| Formula | Space group | Case | Theory | Remark | Result | measured |
|---|---|---|---|---|---|---|
| wurtzite GaN with Li on 12.5% of the cation sites and Si on 25% of the cation sites | - | stress-free, one quasi-random Ga30Si12Li6N48 cell | r2SCAN+rVV10 | not checked against measurements | a-axis lattice parameter 3.115 angstrom; lattice parameter c 5.069 angstrom | - |
| Ruddlesden-Popper phase Ba<sub>2</sub>HfO<sub>4</sub> | - | (001) film at +2% biaxial strain, space group P42/ncm, the ideal Ruddlesden-Popper cell's axes a ≤ b | PBEsol | not checked against measurements; functionals give different space groups | cell length a 4.232 angstrom; lattice parameter b 4.232 angstrom; c 13.151 angstrom; formula unit volume V<sub>fu</sub> 117.77 Å³; average cation–anion–cation bond angle between linked octahedra 176.9 ° | - |
| GaN in the flat-layer P6_3/mmc-type hexagonal structure (planarity imposed), with Be on 16.7% and Sn on 16.7% of cation sites | - | stress-free, one quasi-random Ga32Be8Sn8N48 cell | LDA | not checked against measurements | a-axis lattice parameter 3.249 angstrom; lattice parameter c 4.833 angstrom | - |
| AlN in the flat-layer P6_3/mmc-type hexagonal structure (planarity imposed), with Zn on 8.33% and Si on 8.33% of cation sites | - | clamped to the wurtzite phase's (0001) plane at +2% biaxial strain, one quasi-random Al40Zn4Si4N48 cell | r2SCAN | not checked against measurements | a-axis lattice parameter 3.167 angstrom; lattice parameter c 4.359 angstrom | - |
| wurtzite-type AlN doped with magnesium on 4.17% of the cation sites and oxygen on 4.17% of the anion sites | - | stress-free, one quasi-random Al46Mg2N46O2 cell | r2SCAN+rVV10 | not checked against measurements | a-axis lattice parameter 3.112 angstrom; lattice parameter c 4.976 angstrom | - |
| B2 CuSc | - | - | r2SCAN | - | a-axis length 3.237 angstrom | a = 3.256 Å (diffraction) |
| polar orthorhombic HfO<sub>2</sub> (space group Pca2_1) with 6.25% of the cations replaced by La and 3.12% by W | - | stress-free, one quasi-random Hf29La2WO64 cell | r2SCAN+rVV10 | not checked against measurements | a-axis lattice parameter 5.263 angstrom; lattice constant b 5.062 angstrom; lattice parameter c 5.082 angstrom | - |
| rutile TiO2 with 1 Be for Ti and 1 O vacancy in 12 formula units | - | lowest arrangement found, stress-free, space group P1, the ideal rutile cell's axes a ≤ b | r2SCAN+rVV10 | not checked against measurements | cell length a 4.601 angstrom; lattice parameter b 4.606 angstrom; c 2.936 angstrom; formula unit volume V<sub>fu</sub> 31.10 Å³; maximum deviation of the cell angles from 90° 0.9 ° | - |
| wurtzite GaN with Mg on 8.33% of the cation sites and Hf on 8.33% of the cation sites | - | (0001) film at 0% biaxial strain, one quasi-random Ga40Mg4Hf4N48 cell | r2SCAN | not checked against measurements | a-axis lattice parameter 3.235 angstrom; lattice parameter c 5.201 angstrom | - |
| zincblende AlN with 6.25% Si and 2.08% charge-compensating vacancies on the cation sublattice | - | stress-free, one quasi-random Al44Si3N48 cell | PBEsol | not checked against measurements | a-axis lattice parameter 4.365 angstrom | - |
| GaN in the flat-layer P6_3/mmc-type hexagonal structure (planarity imposed), with Ca on 12.5% and Si on 12.5% of cation sites | - | stress-free, one quasi-random Ga36Ca6Si6N48 cell | LDA | not checked against measurements | a-axis lattice parameter 3.358 angstrom; lattice parameter c 4.533 angstrom | - |
| PbTiO<sub>3</sub> perovskite | - | stress-free, space group P4mm, pseudocubic axes a ≤ b ≤ c | LDA | this method missed its lab check; functionals give different forms of the perovskite cell | cell length a 3.859 angstrom; lattice parameter b 3.859 angstrom; c 4.054 angstrom; formula unit volume V<sub>fu</sub> 60.37 Å³ | - |
| polar orthorhombic ZrO<sub>2</sub> (space group Pca2_1) with 12.5% of the cations replaced by Gd and 12.5% by Nb | - | stress-free, one quasi-random Zr24Gd4Nb4O64 cell | r2SCAN | not checked against measurements | a-axis lattice parameter 5.318 angstrom; lattice constant b 5.101 angstrom; lattice parameter c 5.130 angstrom | - |
| Ge | Fd-3m | under a constant hydrostatic tension of 2 GPa | PBEsol | - | a-axis length 5.737 angstrom | - |
| layered hexagonal (held flat) AlN with compensating vacancies on 2.08% of the cation sites and compensating vacancies on 2.08% of the N sites | - | stress-free, Al47N47 cell | LDA | - | a-axis lattice parameter 3.285 angstrom; lattice parameter c 4.101 angstrom | - |
| defective SrHfO<sub>3</sub> in the perovskite structure with 1 Sr vacancy and 2 Hf-site Nb per 8 f.u. | - | lowest arrangement found, stress-free, space group P1, pseudocubic axes a ≤ b ≤ c | r2SCAN+rVV10 | not checked against measurements | cell length a 4.039 angstrom; lattice parameter b 4.047 angstrom; c 4.058 angstrom; formula unit volume V<sub>fu</sub> 66.32 Å³; average cation–anion–cation bond angle between linked octahedra 160.9 °; maximum deviation of the cell angles from 90° 0.2 ° | - |
| SrTiO<sub>3</sub> (perovskite, 8 f.u. cell, 3 Hf in place of Ti) | - | one quasi-random cell, stress-free, space group P1, pseudocubic axes a ≤ b ≤ c | PBEsol | not checked against measurements | cell length a 3.961 angstrom; lattice parameter b 3.962 angstrom; c 3.973 angstrom; formula unit volume V<sub>fu</sub> 62.34 Å³; average cation–anion–cation bond angle between linked octahedra 164.1 °; maximum deviation of the cell angles from 90° 0.1 ° | - |
| Sr-substituted polar orthorhombic HfO<sub>2</sub> with Sr on 6.25% of cation sites and 3.12% of the O sites vacant to compensate it | - | stress-free, one quasi-random Hf30Sr2O62 cell | HSE06 | not checked against measurements | a-axis lattice parameter 5.272 angstrom; lattice constant b 5.042 angstrom; lattice parameter c 5.113 angstrom | - |
| anatase cell of 16 TiO<sub>2</sub> units with gallium replacing 1 of the titanium atoms and 1 Li in the interstices | - | lowest arrangement found, stress-free, space group C2, the ideal anatase cell's axes a ≤ b | r2SCAN+rVV10 | not checked against measurements | cell length a 3.789 angstrom; lattice parameter b 3.789 angstrom; c 9.503 angstrom; formula unit volume V<sub>fu</sub> 34.10 Å³ | - |
| NiSi2P3 | Imm2 | axes a < c < b | r2SCAN | - | a-axis length 3.515 angstrom; lattice parameter b 11.080 angstrom; c 5.283 angstrom | a = 3.505, b = 11.071, c = 5.307 Å (X-ray diffraction, on the paper's own axes) |
| wurtzite AlN with Ga on 8.33% of the cation sites and Gd on 8.33% of the cation sites | - | stress-free, one quasi-random Al40Ga4Gd4N48 cell | LDA | not checked against measurements | a-axis lattice parameter 3.152 angstrom; lattice parameter c 5.031 angstrom | - |
| La–Y co-doped polar o-phase ZrO<sub>2</sub> (Pca2_1) with La on 3.12% and Y on 3.12% of cation sites, compensated by vacancies on 1.56% of O sites | - | stress-free, one quasi-random Zr30LaYO63 cell | r2SCAN+rVV10 | not checked against measurements | a-axis lattice parameter 5.287 angstrom; lattice constant b 5.077 angstrom; lattice parameter c 5.115 angstrom | - |
| wurtzite Al<sub>0.75</sub>Sc<sub>0.25</sub>N alloyed with Gd at 2.08% of the cation sites | - | stress-free, one quasi-random Al35Sc12GdN48 cell | HSE06 | not checked against measurements | a-axis lattice parameter 3.235 angstrom; lattice parameter c 5.019 angstrom | - |
| Ag<sub>2</sub>CaGe<sub>2</sub> | I4/mmm | - | RPBE | - | a-axis length 4.4335 angstrom; c 11.0872 angstrom | a = 4.33, c = 10.93 Å (ThCr2Si2 type) |